DFT results

At the WC level, α-PbO2-type MgF2 shows a calculated E_g^dir of 7.287 eV. When MgF2 (P42/mnm) is measured, the optical gap is 11.8 eV (single crystal). According to GGA-PBEsol, triclinic Na2LiInBr2Cl4 in P1 has a calculated E_g^dir of 3.395 eV. According to HSE06 hybrid DFT, MgSiO3 post-perovskite in Cmcm (+2% uniaxial strain along [010]) has a calculated E_g^dir of 6.811 eV. Measurements on unstrained MgSiO3 (enstatite, Pbca) find a band gap of 8.8 eV (300 K, normal-incidence specular reflectance). According to r2SCAN+D3(BJ), In5PAs4 in I-4m2 has a calculated E_g^dir of 0.331 eV. At the r2SCAN+SOC level, monoclinic In3AlP4 in Pm shows a calculated E_g^dir of 1.600 eV. Experimentally, In3AlP4 (alloy, P63mc) has a band gap of 2.05 eV (nanostructure, 300 K, cathodoluminescence). According to r2SCAN+D3(BJ), CdI2-type HfSe2 (+1.5% biaxial strain in the (0001) plane) has a calculated E_g^dir of 1.683 eV. In experiments on unstrained HfSe2 (1T, P-3m1), the smallest direct gap is 2.02 eV (reflectivity). According to r2SCAN meta-GGA, monoclinic Al4N3P in Pm (+3% biaxial strain in the (001) plane, other dimensions held) has a calculated E_g^dir of 0.998 eV. At the HSE06 hybrid DFT level, tetragonal La2Zn2PSbO2 in P4mm (+3% uniaxial strain along [100], other dimensions held) shows a calculated E_g^dir of 0.623 eV. At the r2SCAN-L level, monoclinic AgBi3O6 in P2/m (on the lattice of CuBi3O6) shows a calculated E_g^dir of 0.737 eV. According to DD-RSH-CAM, Cs5K3S2Se2 in Cm (+2.4% uniaxial strain along [100], other dimensions held) has a calculated E_g^dir of 4.025 eV. According to B3LYP, rhombohedral Pb2CdSnS4 in R-3m has a calculated E_g^dir of 1.287 eV. According to GLLB-SC, Sr5MgS6 in C2/m (+1.2% uniaxial strain along [010]) has a calculated E_g^dir of 5.391 eV. According to HISS, SrGeF in R-3m has a calculated E_g^dir of 1.342 eV. According to CAM-B3LYP, orthorhombic SnSi9 in Imm2 has a calculated E_g^dir of 3.700 eV. According to HISS, orthorhombic Ga2SeTe2 in Imm2 (at 8 GPa) has a calculated E_g^dir of 1.737 eV. Measurements on Ga2SeTe2 (defect zincblende with ordered vacancy planes, F-43m) at ambient pressure find a band gap of 1.22 eV (optical transmission and reflectance). According to MN12-SX, monoclinic GaAl3P3Sb in Cm (at 4 GPa) has a calculated E_g^dir of 1.125 eV.